Calculations on MnFe4Al3 intermetallic (P4/mmm, no. 123) (+2% uniaxial strain along [001]) with DFT-HSE06 (remark: doubtful: the cell isn't fully relaxed) yield a density of states within about 0.2 eV of the Fermi energy of 0.331 states/eV per atom, a spin polarisation of the electronic states near the Fermi level of -42.68 %, a maximum local spin moment of 4.014 Bohr magnetons, a total energy per atom referenced to zero strain of 86.09 meV per atom and a stress along the uniaxial loading direction (positive for tension) of 4.719 GPa.
With DFT-r2SCAN, we obtain for HfTaV2C4 (hafnium tantalum vanadium carbide) (C2/m, no. 12) (+4.5% uniaxial strain along [100]) (remark: doubtful: the average over energy may be far from the value at the Fermi level itself, and can even change the other way) a density of states within about 0.2 eV of the Fermi energy of 0.394 states/eV per atom.
With DFT (LDA), we obtain for Sn2ZrS4Te2 (P-3m1, no. 164) a density of states within about 0.2 eV of the Fermi energy of 0.360 states/eV per atom.
With DFT (LDA), we obtain for Cr3Al4 intermetallic (I4/mmm, no. 139) (-2.4% biaxial strain in the (001) plane, other dimensions held) a density of states within about 0.2 eV of the Fermi energy of 0.558 states/eV per atom, a spin polarisation of the electronic states near the Fermi level of -5.09 % and a maximum local spin moment of 1.504 Bohr magnetons.
Calculations on ScMnPb intermetallic (P4/nmm, no. 129) (on the lattice of ScMnGe) with DFT (LDA) yield a density of states within about 0.2 eV of the Fermi energy of 0.708 states/eV per atom, a spin polarisation of the electronic states near the Fermi level of -20.24 %, a maximum local spin moment of 1.951 Bohr magnetons, an E_MAE (easy axis > 0) of 0.596 meV per atom, a magnetocrystalline anisotropy constant K (K > 0 for an easy axis) of 6.169 MJ/m³ and a mL (most magnetic element) of 0.033 Bohr magnetons.
With DFT (LDA), we obtain for D019 Fe3Ge (-3.6% biaxial strain in the (0001) plane) a density of states within about 0.2 eV of the Fermi energy of 1.024 states/eV per atom, a spin polarisation of the electronic states near the Fermi level of 0.35 %, a maximum local spin moment of 1.585 Bohr magnetons, a total energy per atom referenced to zero strain of 32.13 meV per atom and a mean biaxial stress (tension positive) of -15.44 GPa. In the lab, unstrained Fe3Ge (hexagonal kagome, Mn3Sn type, P63/mmc) shows an ordered moment of 2 μB (for Fe).
Calculations on Rb2KAs (rubidium potassium arsenide) (P63/mmc, no. 194) (-0.5% biaxial strain in the (0001) plane) with WC yield a density of states within about 0.2 eV of the Fermi energy of 0.564 states/eV per atom.
With DFT-HSE06, we obtain for CaMgNiGa2 intermetallic (P4/mmm, no. 123) a density of states within about 0.2 eV of the Fermi energy of 0.342 states/eV per atom.
Calculations on Cs2WOBr5 (I4mm, no. 107) with BEEF-vdW (remark: doubtful: a missing or small moment may come from starting with too little spin, or none) yield a density of states within about 0.2 eV of the Fermi energy of 0.476 states/eV per atom.
With DFT (LDA), we obtain for Ni5AlSe2 (nickel aluminum selenide) (I4/mmm, no. 139) (+2.25% biaxial strain in the (001) plane) a density of states within about 0.2 eV of the Fermi energy of 0.563 states/eV per atom, a total energy per atom referenced to zero strain of 7.338 meV per atom and a mean biaxial stress (tension positive) of 3.524 GPa.
With r²SCAN+SOC, we obtain for CsInCuSe2 (cesium indium copper selenide) (Cmme, no. 67) a density of states within about 0.2 eV of the Fermi energy of 0.592 states/eV per atom.
Calculations on Co2VSi2 (I4/mmm) (on the lattice of Co2ZrSi2) with r²SCAN+SOC yield a density of states within about 0.2 eV of the Fermi energy of 0.659 states/eV per atom, a maximum local spin moment of 1.983 Bohr magnetons and a maximum absolute m_orb over all atomic sites of 0.016 Bohr magnetons.